Calculated properties

Q: What does MACE-MPA-0 (machine-learned potential) give for rhombohedral Zr2PbB (R-3m)?
A: The G_VRH is 29.76 GPa, the aggregate Young's modulus Y (VRH) is 79.66 GPa, the elastic constant C11 is 139.5 GPa, the elastic constant C12 is 64.09 GPa, the elastic constant C13 is 43.14 GPa and the elastic constant C33 is 160.4 GPa.

Task: estimate the PET-OMat-S (machine-learned potential) result for orthorhombic ZnSn2Se3 (Immm).
Answer: G_VRH 11.27 GPa, aggregate Young's modulus Y (VRH) 31.48 GPa, Poisson's ratio (Voigt–Reuss–Hill average) 0.397, polycrystalline longitudinal sound velocity 3.325 km s⁻¹, shear sound speed (polycrystalline) 1.375 km s⁻¹ and θD from the mean sound velocity 158.3 K

Q: What does MACE-MPA-0 (machine-learned potential) give for Y2Ag2HfZrS8 (C2/m)?
A: The G_VRH is 22.73 GPa, the aggregate Young's modulus Y (VRH) is 60.49 GPa, the Poisson's ratio (Voigt–Reuss–Hill average) is 0.331, the polycrystalline longitudinal sound velocity is 4.446 km s⁻¹, the shear sound speed (polycrystalline) is 2.236 km s⁻¹ and the θD from the mean sound velocity is 258.8 K.

Task: estimate the SevenNet-0 (machine-learned potential) result for tetragonal ordered Cs0.5Rb1.5S (P-4m2).
Answer: G_VRH 4.93 GPa, aggregate Young's modulus Y (VRH) 13.29 GPa, elastic constant C11 21.07 GPa, elastic constant C12 14.17 GPa, elastic constant C13 8.76 GPa and elastic constant C33 26.27 GPa

Q: What does PET-OMAD-S (machine-learned potential) give for hexagonal YZnGa (P-6m2)?
A: The G_VRH is 50.62 GPa, the aggregate Young's modulus Y (VRH) is 123.5 GPa, the E − E(P63/mmc) is 8.75 meV atom⁻¹, the Poisson's ratio (Voigt–Reuss–Hill average) is 0.220, the polycrystalline longitudinal sound velocity is 4.702 km s⁻¹ and the shear sound speed (polycrystalline) is 2.819 km s⁻¹.

Task: estimate the PET-OMat-S (machine-learned potential) result for monoclinic Co3PtNi4 (Cm).
Answer: G_VRH 97.26 GPa, aggregate Young's modulus Y (VRH) 244.9 GPa, Poisson's ratio (Voigt–Reuss–Hill average) 0.259, polycrystalline longitudinal sound velocity 5.231 km s⁻¹, shear sound speed (polycrystalline) 2.984 km s⁻¹ and θD from the mean sound velocity 437.0 K

Task: estimate the r2SCAN+rVV10 result for orthorhombic SnClI (Pnma).
Answer: G_VRH 10.78 GPa, aggregate Young's modulus Y (VRH) 26.47 GPa and Poisson's ratio (Voigt–Reuss–Hill average) 0.228

Task: estimate the MACE-MPA-0 (machine-learned potential) result for orthorhombic Zr2PdAuGa4 (Amm2).
Answer: G_VRH 50.61 GPa, aggregate Young's modulus Y (VRH) 133.7 GPa, Poisson's ratio (Voigt–Reuss–Hill average) 0.321, polycrystalline longitudinal sound velocity 4.597 km s⁻¹, shear sound speed (polycrystalline) 2.361 km s⁻¹ and θD from the mean sound velocity 303.3 K

Task: estimate the PET-OMat-S (machine-learned potential) result for Lu3Ru2Zn4 (C2/m).
Answer: G_VRH 31.60 GPa, aggregate Young's modulus Y (VRH) 83.66 GPa, Poisson's ratio (Voigt–Reuss–Hill average) 0.324, polycrystalline longitudinal sound velocity 3.522 km s⁻¹, shear sound speed (polycrystalline) 1.799 km s⁻¹ and θD from the mean sound velocity 226.2 K

Q: What does PET-OMat-S (machine-learned potential) give for tetragonal NbW4Mo5 (P4/mmm)?
A: The G_VRH is 121.0 GPa, the aggregate Young's modulus Y (VRH) is 314.4 GPa, the elastic constant C11 is 454.2 GPa, the elastic constant C12 is 165.7 GPa, the elastic constant C13 is 163.0 GPa and the elastic constant C33 is 450.0 GPa.

Q: What does r2SCAN give for orthorhombic MgCd2Te3 (Imm2)?
A: The G_VRH is 13.92 GPa, the aggregate Young's modulus Y (VRH) is 37.39 GPa, the Poisson's ratio (Voigt–Reuss–Hill average) is 0.343, the polycrystalline longitudinal sound velocity is 3.401 km s⁻¹ and the shear sound speed (polycrystalline) is 1.662 km s⁻¹.

Task: estimate the MACE-MPA-0 (machine-learned potential) result for orthorhombic Hf2Pt3Ru3 (Pmmm).
Answer: G_VRH 102.5 GPa, aggregate Young's modulus Y (VRH) 268.0 GPa, Poisson's ratio (Voigt–Reuss–Hill average) 0.308, polycrystalline longitudinal sound velocity 4.756 km s⁻¹, shear sound speed (polycrystalline) 2.506 km s⁻¹ and θD from the mean sound velocity 332.2 K

Q: What does r2SCAN give for AlSb (Pa-3)?
A: The G_VRH is 37.13 GPa, the aggregate Young's modulus Y (VRH) is 90.79 GPa, the elastic constant C11 is 101.6 GPa, the elastic constant C12 is 30.98 GPa and the elastic constant C44 is 38.40 GPa.
When AlSb (F-43m) is measured, the shear modulus is 31.9 GPa and the Young's modulus is 83 GPa (polycrystal, 298 K).

Task: estimate the SevenNet-l3i5+D3(BJ) (machine-learned potential) result for rhombohedral NaScPb2O6 (R3).
Answer: G_VRH 48.06 GPa, aggregate Young's modulus Y (VRH) 125.0 GPa, elastic constant C11 183.6 GPa, elastic constant C12 87.81 GPa, elastic constant C13 66.95 GPa and elastic constant C33 144.4 GPa

Task: estimate the PET-MAD-S 1.6+D3(BJ) (machine-learned potential) result for orthorhombic Sr2ZnPBi (Cmc2_1).
Answer: G_VRH 25.73 GPa, aggregate Young's modulus Y (VRH) 64.31 GPa, Poisson's ratio (Voigt–Reuss–Hill average) 0.249, polycrystalline longitudinal sound velocity 3.700 km s⁻¹, shear sound speed (polycrystalline) 2.138 km s⁻¹ and θD from the mean sound velocity 231.7 K

Task: estimate the SevenNet-l3i5 (machine-learned potential) result for RuCoSi (P4/nmm).
Answer: G_VRH 55.85 GPa, aggregate Young's modulus Y (VRH) 149.4 GPa, elastic constant C11 190.3 GPa, elastic constant C12 119.5 GPa, elastic constant C13 127.2 GPa and elastic constant C33 268.6 GPa

Task: estimate the PET-MAD-S 1.6 (machine-learned potential) result for tetragonal CdTi2Mo (P4/mmm).
Answer: G_VRH 52.38 GPa, aggregate Young's modulus Y (VRH) 136.0 GPa, elastic constant C11 200.7 GPa, elastic constant C12 91.20 GPa, elastic constant C13 75.54 GPa and elastic constant C33 144.5 GPa

Q: What does PET-OMat-S (machine-learned potential) give for rhombohedral Ti3MoB4 (R-3m)?
A: The G_VRH is 88.91 GPa, the aggregate Young's modulus Y (VRH) is 230.9 GPa, the elastic constant C11 is 313.9 GPa, the elastic constant C12 is 108.9 GPa, the elastic constant C13 is 151.8 GPa and the elastic constant C33 is 265.9 GPa.

Task: estimate the EAM (force field) result for orthorhombic Fe5PdNi6 (Immm).
Answer: G_VRH 52.11 GPa, aggregate Young's modulus Y (VRH) 139.3 GPa, Poisson's ratio (Voigt–Reuss–Hill average) 0.337, polycrystalline longitudinal sound velocity 4.912 km s⁻¹, shear sound speed (polycrystalline) 2.435 km s⁻¹ and θD from the mean sound velocity 359.3 K

Task: estimate the SevenNet-l3i5+D3(BJ) (machine-learned potential) result for Ca6SO2F6 (P-31m).
Answer: G_VRH 41.60 GPa, aggregate Young's modulus Y (VRH) 105.1 GPa, elastic constant C11 129.4 GPa, elastic constant C12 54.81 GPa, elastic constant C13 47.01 GPa and elastic constant C33 113.2 GPa

Q: What does SevenNet-l3i5 (machine-learned potential) give for orthorhombic La2ScSn2 (Immm)?
A: The G_VRH is 20.88 GPa, the aggregate Young's modulus Y (VRH) is 55.17 GPa, the Poisson's ratio (Voigt–Reuss–Hill average) is 0.321, the polycrystalline longitudinal sound velocity is 3.647 km s⁻¹, the shear sound speed (polycrystalline) is 1.872 km s⁻¹ and the θD from the mean sound velocity is 198.2 K.

Q: What does PBEsol give for elpasolite Cs2KGaF6?
A: The G_VRH is 18.84 GPa, the aggregate Young's modulus Y (VRH) is 48.62 GPa, the elastic constant C11 is 73.27 GPa, the elastic constant C12 is 21.43 GPa and the elastic constant C44 is 15.18 GPa.

Task: estimate the SevenNet-l3i5 (machine-learned potential) result for TaPt7 (C2/m).
Answer: G_VRH 58.13 GPa, aggregate Young's modulus Y (VRH) 161.7 GPa, Poisson's ratio (Voigt–Reuss–Hill average) 0.391, polycrystalline longitudinal sound velocity 4.006 km s⁻¹, shear sound speed (polycrystalline) 1.698 km s⁻¹ and θD from the mean sound velocity 227.2 K

Q: What does r2SCAN give for alpha-NbO2 (I41/a)?
A: The G_VRH is 91.43 GPa, the aggregate Young's modulus Y (VRH) is 243.2 GPa, the elastic constant C11 is 396.3 GPa, the elastic constant C12 is 125.9 GPa and the elastic constant C13 is 176.8 GPa.
Experiment gives it a shear modulus of 97.7 GPa (tetragonal, 298 K, Hill average from single-crystal constants, ultrasonic pulse), a C11 of 433 GPa (low-temperature phase (distorted rutile), single crystal, low temperature), a C12 of 93 GPa (low-temperature phase (distorted rutile), single crystal, low temperature) and a C13 of 171 GPa (single crystal, 293 K).

Q: What does MACE-MPA-0 (machine-learned potential) give for tetragonal TaNbCo3Al3 (P4mm)?
A: The G_VRH is 69.71 GPa, the aggregate Young's modulus Y (VRH) is 183.8 GPa, the elastic constant C11 is 242.1 GPa, the elastic constant C12 is 131.5 GPa, the elastic constant C13 is 144.4 GPa and the elastic constant C33 is 198.9 GPa.

Task: estimate the PET-OMat-S (machine-learned potential) result for monoclinic Ti4Zr4CN (C2/m).
Answer: G_VRH 35.67 GPa, aggregate Young's modulus Y (VRH) 96.75 GPa, Poisson's ratio (Voigt–Reuss–Hill average) 0.356, polycrystalline longitudinal sound velocity 5.284 km s⁻¹, shear sound speed (polycrystalline) 2.496 km s⁻¹ and θD from the mean sound velocity 325.9 K

Task: estimate the PET-OMat-S (machine-learned potential) result for NiRhF6 (P-3).
Answer: G_VRH 29.57 GPa, aggregate Young's modulus Y (VRH) 69.72 GPa, maximum phonon frequency at Γ (simulation cell) 601.2 1/cm, energy relative to the ordered R-3 structure 98.25 meV atom⁻¹, Poisson's ratio (Voigt–Reuss–Hill average) 0.179 and polycrystalline longitudinal sound velocity 4.066 km s⁻¹

Q: What does PET-OMAD-S (machine-learned potential) give for Ba2Ag4InSn3 (P-4m2)?
A: The G_VRH is 17.43 GPa, the aggregate Young's modulus Y (VRH) is 47.25 GPa, the elastic constant C11 is 85.80 GPa, the elastic constant C12 is 25.86 GPa, the elastic constant C13 is 48.68 GPa and the elastic constant C33 is 76.08 GPa.

Task: estimate the r2SCAN result for orthorhombic ordered InP0.25As0.75 (Amm2).
Answer: G_VRH 30.28 GPa, aggregate Young's modulus Y (VRH) 77.83 GPa, Poisson's ratio (Voigt–Reuss–Hill average) 0.285, theoretical Vickers hardness (Hv, empirical model) 4.573 GPa and polycrystalline longitudinal sound velocity 4.342 km s⁻¹

Task: estimate the MACE-MPA-0 (machine-learned potential) result for SrPbHgO2Cl2 (Cm) (on the lattice of BaPbHgO2Cl2).
Answer: G_VRH 7.64 GPa, aggregate Young's modulus Y (VRH) 20.36 GPa, Poisson's ratio (Voigt–Reuss–Hill average) 0.333, polycrystalline longitudinal sound velocity 2.313 km s⁻¹, shear sound speed (polycrystalline) 1.157 km s⁻¹ and θD from the mean sound velocity 132.4 K

Q: What does SevenNet-0 (machine-learned potential) give for orthorhombic InGa5Sb3As3 (Pmm2)?
A: The G_VRH is 18.39 GPa, the aggregate Young's modulus Y (VRH) is 48.43 GPa, the Poisson's ratio (Voigt–Reuss–Hill average) is 0.316, the theoretical Vickers hardness (Hv, empirical model) is 2.777 GPa, the polycrystalline longitudinal sound velocity is 3.601 km s⁻¹ and the shear sound speed (polycrystalline) is 1.866 km s⁻¹.

Task: estimate the LDA result for hexagonal Rb2NaBi (P6_3/mmc).
Answer: G_VRH 8.92 GPa, aggregate Young's modulus Y (VRH) 22.63 GPa, elastic constant C11 30.36 GPa, elastic constant C12 11.05 GPa, elastic constant C13 9.12 GPa and elastic constant C33 27.51 GPa